{"formula": "Rb2Mg3GeP4", "sg": "C222", "case": "S substituting for P, 1 in 16", "xc": "hybrid DFT (HSE06)", "calculated widest gap near the Fermi level [eV]": 0.732, "calculated gap between filled and empty levels [eV]": 0.732, "net spin moment of the cell [μB]": 1, "largest spin moment on one atom [μB]": 0.197}
{"formula": "Ni4In3Bi3", "sg": "Pm", "xc": "PBEsol+DMFT", "largest lasting moment of a d shell in the paramagnet [μB]": 0.071, "largest instantaneous moment of a d shell [μB]": 0.956}
{"formula": "InAl4PSb4", "sg": "I-4", "case": "(100) surface, 4.8 Å film", "xc": "DFT (PBEsol)", "calculated band gap [eV]": 0.00}
{"formula": "hexagonal Y2Ni2Te", "sg": "P-6m2", "xc": "SevenNet-0 (machine-learned potential)", "formation energy [eV per atom]": -0.82}
{"formula": "Si2CN4", "sg": "Pc", "case": "Li substituting for Si, 1 in 8", "xc": "DFT (PBEsol)", "remark": "doubtful: it relaxed to a cell whose proportions differ from the given one's by over 8%", "net spin moment of the cell [μB]": 1.045, "largest spin moment on one atom [μB]": 0.304}
{"formula": "monoclinic Ru3Pd3Al2Ga4", "sg": "C2/m", "xc": "DFT (r2SCAN)", "density of states within about 0.4 eV of the Fermi level [states/eV per atom]": 0.222, "energy of mixing from RuPdGa2 and RuPdAl2 in the P4/mmm structure [meV/atom]": 0.336}
{"formula": "cubic CrFeCoGa", "sg": "F-43m", "xc": "vdW-DF", "net magnetic moment [μB per atom]": 0.50, "observed": "saturation moment per atom 0.5175 μB (cubic quaternary Heusler, LiMgPdSn type, 8 K, magnetisation isotherm)"}
{"formula": "hexagonal CsMnBr3", "sg": "P6_3/mmc", "xc": "LDA+U+SOC", "remark": "not the ground state", "net magnetic moment [μB per atom]": 1.00}
{"formula": "tetragonal SrRh2Sn2(100) surface", "sg": "P4/nmm", "case": "4.5-Å-thick slab", "xc": "optB88-vdW", "remark": "doubtful: it includes the strain energy of another functional's geometry", "surface energy [J/m²]": 0.81}
{"formula": "cubic Fr2NaAsBr6(110) surface", "sg": "Fm-3m", "case": "11.7-Å-thick slab", "xc": "hybrid DFT (HSE06)", "calculated band gap [eV]": 3.13}
{"formula": "trigonal Co2GaGe2", "sg": "P-3m1", "xc": "DFT (PBEsol)", "lowest optical phonon at the zone centre (negative if imaginary) [cm⁻¹]": 140.6}
{"formula": "tetragonal LaNb2Al4(100) surface", "sg": "I4/mmm", "case": "7.0-Å-thick slab", "xc": "r2SCAN+SOC", "surface energy [J/m²]": 1.62}
{"formula": "monoclinic Ba2CuAg3O4", "sg": "C2/m", "xc": "DFT (r2SCAN)", "onset of strong absorption (10 per μm) [eV]": 2.743, "reflectance at 589 nm [%]": 20.54, "refractive index at 589 nm": 2.658, "extinction coefficient at 589 nm": 0.010, "refractive index at 193 nm": 1.695, "extinction coefficient at 193 nm": 1.174}
{"formula": "orthorhombic Pd8AuIn2(001) surface", "sg": "Immm", "case": "6.0-Å-thick slab", "xc": "hybrid DFT (HSE06)", "density of states within about 0.2 eV of the Fermi level [states/eV per atom]": 0.383}
{"formula": "tetragonal Ir4Pd5", "sg": "I4/mmm", "xc": "hybrid DFT (HSE06)", "density of states within about 0.4 eV of the Fermi level [states/eV per atom]": 0.955}
{"formula": "L12 TiPt3", "sg": "Pm-3m", "case": "(311) surface, 4.7 Å film", "xc": "r2SCAN+SOC", "remark": "doubtful: it includes the strain energy of another functional's geometry", "surface energy [J/m²]": 2.22}
{"formula": "Ti5Al2C2N", "sg": "R-3m", "case": "Hf substituting for Ti (next to 3 C), 1 in 20", "xc": "r2SCAN+SOC", "density of states within about 0.4 eV of the Fermi level [states/eV per atom]": 0.371}
{"formula": "hexagonal TiPtGa(11-20) surface", "sg": "P6_3/mmc", "case": "6.5-Å-thick slab", "xc": "DFT (LDA)", "work function [eV]": 5.03}
{"formula": "Au", "sg": "Fm-3m", "case": "Ag substituting for Au, 6.25% Ag", "xc": "DFT (r2SCAN)", "lattice constant a [Å]": 4.123, "mean distance from the doped site to its 12 nearest neighbours [Å]": 2.909, "change in volume per atom [%]": -0.048}
{"formula": "RuNiCu2Al4", "sg": "Amm2", "case": "Zn substituting for Al (site 1 of 2), 1 in 16", "xc": "MACE-MPA-0 (machine-learned potential)", "substitution energy [eV]": 0.62}
{"formula": "monoclinic NaOH", "case": "Na-site Mg (Mg_Na), 1/8 substitution", "xc": "DFT (r2SCAN)", "substitution energy [eV]": -0.36}
{"formula": "orthorhombic CdHg3ZnTe5(100) surface", "sg": "Imm2", "case": "6.8-Å-thick slab", "xc": "HLE16", "ionization potential [eV]": 6.39}
{"formula": "cubic CrIrGa2(110) surface", "sg": "Fm-3m", "case": "8.5-Å-thick slab", "xc": "DFT (PBEsol)", "density of states within about 0.2 eV of the Fermi level [states/eV per atom]": 0.424, "spin polarisation near the Fermi level [%]": 8.93, "largest spin moment on one atom [μB]": 3.138}
{"formula": "orthorhombic TaRuP", "sg": "Pnma", "case": "neutral Ru antisite on the Ta site (Ru_Ta), 24-atom simulation cell, with respect to the elemental phases", "xc": "vdW-DF", "remark": "doubtful: it includes the strain energy of another functional's geometry", "formation energy [eV]": 0.91}
{"formula": "monoclinic Ba4PbSeI2", "sg": "P2/m", "case": "I-site Cl (Cl_I) (site 1 of 2), 1/8 substitution", "xc": "DFT (r2SCAN)", "lattice constant a [Å]": 8.538, "lattice constant b [Å]": 4.979, "lattice constant c [Å]": 8.755, "mean distance from the doped site to its 6 nearest neighbours [Å]": 3.617, "change in volume per atom [%]": -1.214}
{"formula": "monoclinic PdCu4", "sg": "C2/m", "xc": "optB86b-vdW", "density of states within about 0.4 eV of the Fermi level [states/eV per atom]": 0.322}
{"formula": "monoclinic BaPtP2", "sg": "P2/m", "case": "neutral missing Ba atom (v_Ba), 32-atom host supercell", "xc": "DFT (r2SCAN)", "mean outward shift of the defect site's first shell of neighbours [Å]": 0.046, "largest shift of a host atom [Å]": 0.304}
{"formula": "orthorhombic NbVMo3(001) surface", "sg": "Cmcm", "case": "4.4-Å-thick slab", "xc": "hybrid DFT (HSE06)", "work function [eV]": 4.51}
{"formula": "orthorhombic AgInTiS3(010) surface", "sg": "Cmcm", "case": "15.1-Å-thick slab", "xc": "DFT (r2SCAN)", "mean distance to the nearest neighbour [Å]": 2.447, "distance between the film's outermost nuclei [Å]": 13.12, "shortest distance between two atoms [Å]": 2.315}
{"formula": "SrZn3Ga", "sg": "I4mm", "case": "Sn substituting for Ga, 1 in 5", "xc": "DFT (r2SCAN)", "lattice constant a [Å]": 4.360, "lattice constant c [Å]": 10.75, "mean distance from the doped site to its 5 nearest neighbours [Å]": 2.748, "change in volume per atom [%]": 1.849}
{"formula": "Ag2Cu3", "case": "(101)-oriented film, ca. 8 Å thick, outermost silver exchanged for iridium", "xc": "DFT (PBEsol)", "work function [eV]": 4.96}
{"formula": "TlCuSe", "sg": "P4/nmm", "case": "neutral F interstitial, 24-atom cell, from the pure elements", "xc": "rev-vdW-DF2", "formation energy [eV]": -3.02}